Computed values

At the MACE-MPA-0 (machine-learned potential) level, Ge<sub>4</sub>SO<sub>7</sub> (space group R3) shows a ΔH<sub>f</sub> of -1.3 eV per atom.
At the DFT-HSE06 level, Ba<sub>3</sub>Sr<sub>3</sub>Ir<sub>3</sub>Al<sub>2</sub>Ga (space group Cm) shows an average volume per atom of 35 Å³ per atom.
At the DFT-PBEsol level, tetragonal OSe2TeY (space group #129) (on the lattice of LaTeSe2O) shows an average DOS within approximately ±0.2 eV of the Fermi level of 0.161 states/eV per atom.
According to GLLB-SC, NiAs-type BaO (space group P63/mmc) (at 8 GPa) has an electron effective mass of 0.51 m_e. In the lab, BaO (phase not stated) at ambient pressure shows an electron mass of 0.86 m_e (500 to 700 K, polaron, Hall mobility).
According to DFT-PBEsol, SrHfPb<sub>2</sub>O<sub>6</sub> (space group F-43m) (remark: doubtful) has a directionally averaged hole effective mass (harmonic mean) of 1.437 m_e.
According to DFT-PBEsol, Co4Ni3Cu (space group P2/m) (-2% uniaxial strain along [010]) has an average DOS within approximately ±0.2 eV of the Fermi level of 1.032 states/eV per atom, a spin polarisation in the vicinity of the Fermi level of -69.58 %, a largest single-site spin moment (m<sub>max</sub>) of 1.688 μ_B, an elastic strain energy of 4.567 meV/atom and a σ (uniaxial, tension positive) of -7.244 GPa.
At the vdW-DF3-opt1 level, SrZrSbPO<sub>8</sub> (space group Cm) (remark: doubtful) shows a directionally averaged hole effective mass (harmonic mean) of 4.396 m_e.
According to DFT-PBEsol, Hf<sub>2</sub>V<sub>2</sub>SiGe (space group Cmcm) has an average volume per atom of 16 Å³ per atom.
At the DFT-PBEsol level, KBa<sub>2</sub>O<sub>6</sub>Br (space group Fm-3m) shows a G<sub>VRH</sub> of 38.95 GPa, an E<sub>Hill</sub> of 101.7 GPa, an elastic stiffness c11 of 183.1 GPa, an elastic stiffness c12 of 39.52 GPa and an elastic stiffness c44 of 25.22 GPa.
At the DFT-PBEsol level, Mn<sub>2</sub>FeAl<sub>3</sub> (space group P4/mmm) (+2% equibiaxial strain in (001)) shows an average volume per atom of 12 Å³ per atom.
According to DFT-HSE06, Co2B (space group I4/mcm) (+2.4% biaxial strain in the (001) plane) has an average DOS within approximately ±0.2 eV of the Fermi level of 0.287 states/eV per atom, a spin polarisation in the vicinity of the Fermi level of -18.24 % and a largest single-site spin moment (m<sub>max</sub>) of 1.791 μ_B. In experiments on unstrained Co2B (tetragonal CuAl2-type, I4/mcm), the ordered moment is 0.8 μB (for Co).
According to PET-MAD-S 1.6 (machine-learned potential), Y<sub>2</sub>AuIr (space group Fm-3m) has a ΔH<sub>f</sub> of -0.9 eV per atom.